{"compound": "GaTiTe(001) surface", "space_group": "P4/nmm", "method": "the study of adsorption in HSE06 (starting from r²SCAN's structures)", "ΔE_Cl* (HSE06) [eV]": 0.09}
{"compound": "Se₆S", "space_group": "C2", "method": "r2SCAN", "mean atomic volume [A^3/atom]": 29.0}
{"compound": "TiWO₅", "space_group": "C2/m", "method": "r²SCAN+U", "theoretical density [g/cm3]": 5.69, "decomposition energy (negative if stable) [meV atom⁻¹]": 71}
{"compound": "Si₆O₁₁S₂", "space_group": "C2", "method": "the study of doping limits (r²SCAN, against HSE06's band edges)", "p-type pinning energy relative to the VBM [eV]": -1.10}
{"compound": "LiMoO₂", "space_group": "R3̄m", "system": "V_{Mo}⁰", "method": "r²SCAN+U with the RPA's correction", "RPA-corrected E_f(V_Mo) [eV]": -0.17}
{"compound": "Sr₄TiGeV₂O₁₂", "space_group": "P4/mmm", "method": "r²SCAN+U", "highest magnetic moment on any atom [Bohr magnetons]": 0.77, "magnetic polarization J [T]": 0.00, "energetic preference for ferromagnetism over the lowest-lying alternative ordering [meV per magnetic atom]": -14}
{"compound": "EuRhAsF", "space_group": "P4/nmm", "method": "r2SCAN", "bulk modulus [GPa]": 82}
{"compound": "TaFeCo", "space_group": "Imma", "method": "r2SCAN", "transport spin polarisation P_t (negative for minority spin) [%]": 37, "smallest principal value of the plasma frequency tensor [eV]": 3.55, "maximum plasma frequency over all directions [eV]": 3.79, "resistivity–MFP product [10⁻¹⁶ Ω m²]": 9.7, "product of bulk resistivity and mean free path along the most favourable axis [10⁻¹⁶ Ω m²]": 9.3, "worst-axis ρλ product [10⁻¹⁶ Ω m²]": 10.3}
{"compound": "Sc₃CoGa₂(110) surface", "space_group": "P4/mmm", "method": "r2SCAN", "workfunction [eV]": 3.95}
{"compound": "CuV2O6", "space_group": "I-42d", "method": "HSE06", "highest magnetic moment on any atom [Bohr magnetons]": 0.76, "magnetic polarization J [T]": 0.00, "energetic preference for ferromagnetism over the lowest-lying alternative ordering [meV per magnetic atom]": -3, "measured": "CuV2O6 (triclinic, P-1): ordered moment = 0.72 μB (for Cu, 0 K, powder neutron diffraction with NMR extrapolation)"}
{"compound": "Dy₂CuGa₂O₇(010) surface", "space_group": "Pnnm", "system": "on: cation", "method": "r2SCAN", "E_ads (H₂O, metal/metalloid ion site) [eV]": -0.90, "E_ads (NH₃, metal/metalloid ion site) [eV]": -1.03, "adsorption energy difference (H₂O minus NH₃) at a metal or metalloid cation site [eV]": 0.13}
{"compound": "As2P2S7", "space_group": "P21/c", "system": "(20-1) surface", "method": "r²SCAN+rVV10", "surface formation energy [J m⁻²]": 0.20}
{"compound": "Zr₃SiC", "space_group": "Cmcm", "method": "r2SCAN", "net magnetization [μ_B/atom]": 0.00}
{"compound": "rock-salt ThN", "space_group": "Fm-3m", "system": "(100) surface", "method": "r2SCAN", "surface formation energy [J m⁻²]": 1.25}
{"compound": "Ge2TaNb3Te8", "space_group": "P1", "method": "HSE06", "calculated minimum direct band gap [eV]": 0.49, "calculated E_gap with SO coupling [eV]": 0.19}
{"compound": "YTe₃", "space_group": "Cmcm", "method": "vdW-DF-cx", "theoretical density [g/cm3]": 6.71, "decomposition energy (negative if stable) [meV atom⁻¹]": -21, "total DOS at the Fermi energy [per eV per atom]": 0.23}
{"compound": "rhombohedral GeSe", "method": "PBEsol", "net magnetization [μ_B/atom]": 0.00}
{"compound": "InTe", "space_group": "R3̄m", "method": "r²SCAN+rVV10", "mean atomic volume [A^3/atom]": 35.9, "measured": "InTe (Fm-3m): volume = 29.22 Å³/atom (diffraction)"}
{"compound": "NaTi3C2O2", "space_group": "R-3m", "method": "r2SCAN", "theoretical density [g/cm3]": 4.48, "decomposition energy (negative if stable) [meV atom⁻¹]": -14, "cohesive energy E_c [eV per atom]": 6.41, "total DOS at the Fermi energy [per eV per atom]": 0.14}
{"compound": "TiW₅Ge₂", "space_group": "Pmma", "method": "r2SCAN", "shear modulus of elasticity [GPa]": 119, "E [GPa]": 305}
{"compound": "ReAlGe", "space_group": "P4/nmm", "method": "r2SCAN", "net magnetization [μ_B/atom]": 0.00}
{"compound": "Cs8(SH)4(SeH)3F", "space_group": "Pm", "method": "r²SCAN+rVV10", "theoretical density [g/cm3]": 3.84, "decomposition energy (negative if stable) [meV atom⁻¹]": 38, "cohesive energy E_c [eV per atom]": 2.98}
{"compound": "MnN", "space_group": "F4̄3m", "method": "r2SCAN", "net magnetization [μ_B/atom]": 0.00}
{"compound": "K₂ZnSiSe₄", "space_group": "I4̄2m", "method": "r²SCAN+rVV10", "mean atomic volume [A^3/atom]": 25.2}